Computed values

| Compound | Symmetry | Theory | B$_0$ [GPa] | observed |
|---|---|---|---|---|
| TiFeAs | No. 189 | r2SCAN meta-GGA | 154 | - |
| Al$_2$Si$_2$O$_7$ | No. 12 | r2SCAN meta-GGA | 195 | - |
| KGd$_2$CuS$_4$ | No. 63 | r2SCAN meta-GGA | 56 | - |
| TbCuSb$_2$ | No. 129 | r2SCAN meta-GGA | 77 | - |
| Be2PN3 | Cmc21 | r2SCAN meta-GGA | 231 | - |
| Sc$_3$Zr$_2$Sb$_3$ | No. 193 | r²SCAN+rVV10 | 96 | - |
| Pb$_5$Se$_6$ | No. 12 | r²SCAN+rVV10 | 40 | - |
| SrTi$_2$Nb$_2$O$_6$ | No. 123 | r2SCAN meta-GGA | 196 | - |
| zinc-blende CoN | - | DFT (PBEsol) | 277 | - |
| ordered SrSe$_{0.5}$S$_{0.5}$ | No. 166 | r2SCAN meta-GGA | 48 | - |
| Tl$_2$CuAsO$_4$ | No. 4 | r²SCAN+U+rVV10 | 41 | - |
| ZrMn$_6$Ga$_2$Sn$_4$ | No. 191 | r2SCAN meta-GGA | 80 | - |
| CuPtSbS3 | P212121 | r2SCAN meta-GGA | 63 | - |
| Ba3Al3N5 | P-1 | r2SCAN meta-GGA | 102 | - |
| Rb$_3$Mo$_2$Br$_9$ | No. 194 | r²SCAN+U+rVV10 | 16 | - |
| Pd$_2$SbTe | No. 187 | r2SCAN meta-GGA | 109 | - |
| MgSO4 | Cmcm | r²SCAN+U+rVV10 | 81 | bulk modulus 64.11 GPa (neutron powder diffraction to 6.4 GPa at room temperature) |
| Au$_4$In$_3$Pb$_3$ | No. 156 | r2SCAN meta-GGA | 68 | - |
| MgGa2SiN4 | I-42m | r²SCAN+rVV10 | 197 | - |
| orthorhombic Ag$_2$Se | - | r2SCAN meta-GGA | 65 | - |
| Y$_2$AgAl$_3$ | No. 166 | r2SCAN meta-GGA | 85 | - |
| Ge$_3$WO$_6$ | No. 15 | r²SCAN+rVV10 | 28 | - |
| ordered Mg$_{0.25}$Hg$_{0.25}$Cd$_{0.5}$S | No. 121 | r²SCAN+rVV10 | 62 | - |
| monoclinic SrBiO$_3$ | - | r2SCAN meta-GGA | 122 | - |
| Sr$_2$Bi$_2$O$_2$S$_3$ | No. 12 | r²SCAN+rVV10 | 53 | - |
| Sc3PbB | Pm-3m | r2SCAN meta-GGA | 84 | - |
| Ba$_2$SrY$_2$Cu$_2$PtO$_{10}$ | No. 12 | r²SCAN+U | 116 | - |
| SrCl$_4$ | No. 2 | r2SCAN meta-GGA | 12 | - |
| BaZnOS | No. 63 | r2SCAN meta-GGA | 67 | - |
| RbY$_3$S$_4$ | No. 166 | r2SCAN meta-GGA | 65 | - |
| In4SbP3 | Amm2 | r²SCAN+rVV10 | 62 | - |
| BaHgSn | P63/mmc | DFT (PBEsol) | 36 | - |